First-principles data

| crystal | symmetry | system | theory | remark | result | measured |
|---|---|---|---|---|---|---|
| cubic RhGe | Pm$\bar{3}$m | - | DFT (PBE) | - | electronic density of states near the Fermi level (within about 0.2 eV) 1.179 states/eV per atom; mean magnitude of the group velocity on the Fermi surface 3.511 10⁵ m/s; C11 148.5 GPa; C12 189.3 GPa; C44 41.57 GPa | - |
| Si4GeSn3 | Cm | -4.5% biaxial strain in the (001) plane | r2SCAN meta-GGA | - | electronic density of states near the Fermi level (within about 0.2 eV) 0.165 states/eV per atom; energy relative to the unstrained structure 42.31 meV/atom; avg. in-plane stress (+ = tension) -5.899 GPa | - |
| orthorhombic NiPtFe$_2$ | Pmmm | +1% equibiaxial strain in (001) | DFT-LDA | - | electronic density of states near the Fermi level (within about 0.2 eV) 0.738 states/eV per atom; mean magnitude of the group velocity on the Fermi surface 3.563 10⁵ m/s; DOS spin polarization near E$_F$ -29.31 %; maximum atom-resolved spin moment 2.608 Bohr magnetons | - |
| AuCu3-type YIn3 | Pm-3m | - | SCAN | doubtful | electronic density of states near the Fermi level (within about 0.2 eV) 0.440 states/eV per atom; mean magnitude of the group velocity on the Fermi surface 6.962 10⁵ m/s | - |
| rock-salt BiSc | Fm$\bar{3}$m | - | DFT (PBEsol) | - | electronic density of states near the Fermi level (within about 0.2 eV) 0.199 states/eV per atom; mean magnitude of the group velocity on the Fermi surface 6.418 10⁵ m/s | - |
| trigonal InAgNi | P3m1 | +2% uniaxial deformation along [1$\bar{1}$00] | rSCAN | - | electronic density of states near the Fermi level (within about 0.2 eV) 0.445 states/eV per atom | - |
| orthorhombic AgMo | Cmmm | +1.6% equibiaxial strain in (001) | DFT (PBEsol) | - | electronic density of states near the Fermi level (within about 0.2 eV) 0.685 states/eV per atom; mean magnitude of the group velocity on the Fermi surface 5.780 10⁵ m/s; energy relative to the unstrained structure 9.743 meV/atom; avg. in-plane stress (+ = tension) 5.935 GPa | - |
| hexagonal Ga$_4$TiCa | P6/mmm | - | DFT (PBE) | - | electronic density of states near the Fermi level (within about 0.2 eV) 0.656 states/eV per atom | - |
| tetragonal VGeSi | I4mm | - | DFT (PBEsol) | - | electronic density of states near the Fermi level (within about 0.2 eV) 0.416 states/eV per atom | - |
| HfSnTe4 | - | 2D sheet | revPBE | doubtful | electronic density of states near the Fermi level (within about 0.2 eV) 0.277 states/eV per atom | - |
| hexagonal MnInO$_3$ | P6$_3$/mmc | -1.6% equibiaxial strain in (0001) | DFT (PBEsol) | not the ground state | electronic density of states near the Fermi level (within about 0.2 eV) 0.154 states/eV per atom; DOS spin polarization near E$_F$ -24.98 %; maximum atom-resolved spin moment 3.303 Bohr magnetons; energy relative to the unstrained structure 6.299 meV/atom; avg. in-plane stress (+ = tension) -5.399 GPa | MnInO3 (P63cm): ordered moment = 3.25 μB (for Mn, at 1.5 K, by neutron diffraction, on a powder) |
| rhombohedral Zr$_4$HfC$_2$O$_3$ | R$\bar{3}$m | - | DFT (PBE) | - | electronic density of states near the Fermi level (within about 0.2 eV) 0.406 states/eV per atom | - |
| GeBiSbTe4 | R3m, #160 | - | rev-vdW-DF2 | doubtful | electronic density of states near the Fermi level (within about 0.2 eV) 0.150 states/eV per atom | - |
| R8 Ge | - | -2.25% equibiaxial strain in (11$\bar{2}$0) | DFT (PBEsol) | - | electronic density of states near the Fermi level (within about 0.2 eV) 0.129 states/eV per atom; energy relative to the unstrained structure 8.806 meV/atom; avg. in-plane stress (+ = tension) -3.057 GPa | - |
| trigonal ordered Ta$_{0.5}$Nb$_{0.5}$N | P3m1 | - | DFT (PBEsol) | - | electronic density of states near the Fermi level (within about 0.2 eV) 0.249 states/eV per atom; mean magnitude of the group velocity on the Fermi surface 3.338 10⁵ m/s | - |
| orthorhombic ordered Hf$_{0.5}$Ti$_{0.5}$Si$_2$ | Amm2 | -1.5% uniaxial deformation along [001] | DFT (PBE) | doubtful: the average over energy may be far from the value at the Fermi level itself, and can even change the other way | electronic density of states near the Fermi level (within about 0.2 eV) 0.245 states/eV per atom | - |